DFT results

formula; symmetry; system; functional; remark; result; experimental value
Mg3Hg2ZnS6; P3m1, #156; -; DFT (PBE); -; wavenumber of the lowest-lying optical phonon at the Brillouin zone centre (negative if imaginary) 21.14 cm^-1; -
ordered Mg0.25Zn0.75S0.75Se0.25; R3m, #160; -; PET-OMat-S (machine-learned potential); -; volume 21.8 Å^3/atom; -
ordered NiGe0.5Si0.5; P21, #4; (001) biaxial strain, ε = +1%; PET-MAD-S 1.6 (machine-learned potential); doubtful: it relaxed to a cell whose proportions differ from the given one's by over 8%; "energy relative to the unstrained structure 0.444 meV/atom; mean biaxial stress (tension positive) 0.461 GPa"; -
Rb2Ca2Cl5Br; Cmmm; on the lattice of Cs2Ca2Cl5Br; DFT (PBEsol); -; wavenumber of the lowest-lying optical phonon at the Brillouin zone centre (negative if imaginary) -39.56 cm^-1; -
cubic perovskite BaMoO3; Pm-3m; at 4 GPa; DFT (PBEsol); -; volume 12.7 Å^3/atom; -
Cd2HgS2Te; P3m1, #156; -; DFT (PBEsol); -; "elastic tensor component C44 12.60 GPa; ν (Hill average) 0.372; polycrystalline P-wave velocity 3.424 km/s; transverse elastic wave velocity in the polycrystal 1.545 km/s; Debye temperature from elastic constants 171.4 K"; -
Au2PbP2; Cmcm; -; DFT (PBEsol); -; density of states within about 0.2 eV of the Fermi energy 0.325 states/eV per atom; -
ordered LiTa0.5Nb0.5Se3; R3, #146; -; PBE0@PBE; -; calculated Eg^dir 1.652 eV; -
Sr2AsNbTe6; P-3m1, #164; -; MACE-MPA-0 (machine-learned potential); -; "elastic tensor component C11 52.51 GPa; elastic tensor component C12 34.00 GPa; elastic tensor component C13 24.72 GPa; elastic tensor component C33 46.41 GPa; elastic tensor component C44 -9.94 GPa"; -
ordered Sc0.25Ga0.25Al0.5N; Pm, #6; -; PET-MAD-S 1.6 (machine-learned potential); without LO-TO splitting; ω_max(Γ) 774 cm^-1; -
gallium phosphate; I-4, #82; -; PET-OMat-S (machine-learned potential); -; volume 15.6 Å^3/atom; GaPO4 (P3121): volume 12.60 Å³/atom (173 K, diffraction)
TiGeSi; Fdd2; -; DFT (r2SCAN); -; formation energy per atom -0.44 eV atom⁻¹; -
Cd2ZnSTe2; Imm2; +2% biaxial strain in the (001) plane; PET-OMat-S+D3(BJ) (machine-learned potential); -; volume 29.4 Å^3/atom; -
LaZrNO2; Pmma, #51; under 5 GPa pressure; SevenNet-l3i5 (machine-learned potential); -; volume 14.4 Å^3/atom; -
TiNb2MoN4; P2/m; -; DFT (PBE); -; density of states within about 0.2 eV of the Fermi energy 0.277 states/eV per atom; -
Sr2AlTaO6; C2/m; -1.5% uniaxial strain along [010]; DFT (PBEsol); -; volume 11.7 Å^3/atom; -